## PtRh3W [P-1]
DFT (r2SCAN) results
W 5d PDOS at E_F (states/eV/W atom): 0.77
Rh 4d PDOS at E_F (states/eV/Rh atom): 1.01
Pt 5d PDOS at E_F (states/eV/Pt atom): 0.63

## ZrGaSbO6 [P42nm]
DFT (r2SCAN) results
bulk modulus of elasticity: 208 GPa

## calcium hexafluorotitanate [Fm-3m]
DFT (r2SCAN) results
mean atomic volume: 17 Å³/atom
experiment: CaTiF6 (R-3m): volume 16.99 Å³/atom (diffraction)

## C20H20F4N8O10 [P-1]
r2SCAN+rVV10 results
n-type DOS effective mass: 6.0 m_e
N_C (300 K): 3.7e+20 cm^-3
splitting between the lowest and second-lowest conduction bands: 0.03 eV
effective hole mass: 14 m_e
DOS effective mass m*_DOS (holes): 8.6 m_e
N_v at 300 K: 6.3e+20 cm^-3